First-principles data

With DFT-PBEsol, we obtain for monoclinic Re₄S₅Se₃ in Pm a density of states N(E) averaged over approximately EF ± 0.4 eV of 0.295 states/eV per atom.

With PBE+D3(BJ), we obtain for orthorhombic V₂O₅ (vanadium oxide) in Cmcm a unit-cell parameter a of 3.548 Å, a b lattice parameter of 9.869 Å, a cell parameter along the c axis of 11.49 Å, a ρ of 3.003 g/cm3 and a mean nearest-neighbor separation of 1.699 Å. Experimentally, V2O5 (orthorhombic, Pmmn) has a density of 3.35 g/cm³.

With HSE06@PBE, we obtain for a two-dimensional structure of MoS₂ (molybdenum sulfide) (-2.4% biaxial strain in its plane) an E_vac − E_CBM of 3.63 eV.

Calculations on TiNi in Pm-3m (on the lattice of TiPt) with PW91 yield a net spin moment of 0.00 μB/atom.

Calculations on orthorhombic TiTaSi₄ (titanium tantalum silicide) in Amm2 with DFT-PBEsol yield a density of states N(E) averaged over approximately EF ± 0.2 eV of 0.428 states/eV per atom.

With MACE-MPA-0 (machine-learned potential), we obtain for cubic MnNiS₂ (manganese nickel sulfide) in Fd3̄m a VRH shear modulus G of 38.55 GPa, a polycrystalline Young's modulus (Hill) of 99.70 GPa, a highest phonon frequency at q = 0 for the cell used in the calculation of 245.0 1/cm and an energy relative to the ordered R3̄m structure of -5.616 meV atom⁻¹.

Calculations on Cs2AgSbBr6 double perovskite in Fm-3m with PW91 (remark: doubtful: it includes the strain energy of another functional's geometry) yield a formation energy from the elements of -1.20 eV per atom.

With DFT-PBE, we obtain for orthorhombic HfTa₂Si₆ (hafnium tantalum silicide) in C222 (+2.4% biaxial strain in the (010) plane) a volume per atom of 15.7 A^3/atom.

Calculations on monoclinic Ga₅P₂As₂Sb in Cm with DFT-PBEsol yield a minimum distance from As to its nearest neighbors of 2.442 Å and a maximum first-shell bond length around arsenic of 2.467 Å.

Calculations on tetragonal Ba₃ZnP₂O in P4/mmm with SevenNet-l3i5 (machine-learned potential) yield an elastic tensor component C44 of 7.59 GPa, a polycrystalline Poisson's ratio ν (Hill average) of 0.340, an isotropic aggregate VP of 3.653 km s⁻¹, a S-wave velocity of the polycrystalline material of 1.801 km s⁻¹ and a ΘD (elastic) of 191.1 K.

With PET-OMat-S (machine-learned potential), we obtain for monoclinic GaAlO₃ in C2/m (-3% biaxial strain in the (001) plane, other dimensions held) an E(ε) − E(0) of 25.48 meV atom⁻¹ and a direction-averaged in-plane stress σip (positive for tension) of -13.92 GPa.

Calculations on bcc Fe in Im3̄m with DFT-PBE yield a volume per atom of 11.4 A^3/atom. Measurements on it find a volume of 11.77 Å³/atom (300 K, diffraction).

Calculations on cubic Cs₂AgScCl₆ (cesium silver scandium chloride) in Fm3̄m with DFT-PBEsol (remark: without LO-TO splitting) yield a top zone-centre optical mode of 296 1/cm.

Calculations on ZnGeH6 in Imma with PET-OMat-S (machine-learned potential) yield a formation energy from the elements of 0.29 eV per atom.

Calculations on cubic CsRbCd₂F₆ (cesium rubidium cadmium fluoride) in Fm3̄m (+2% uniaxial strain along [111]) with DFT-PBE yield a CBM effective mass of 0.42 m0.

With DFT-PBEsol, we obtain for tetragonal Li₄Ti₂SiGeO₁₀ in P4̄m2 a unit-cell parameter a of 6.517 Å, a cell parameter along the c axis of 4.409 Å, a ρ of 3.406 g/cm3 and a mean nearest-neighbor separation of 1.776 Å.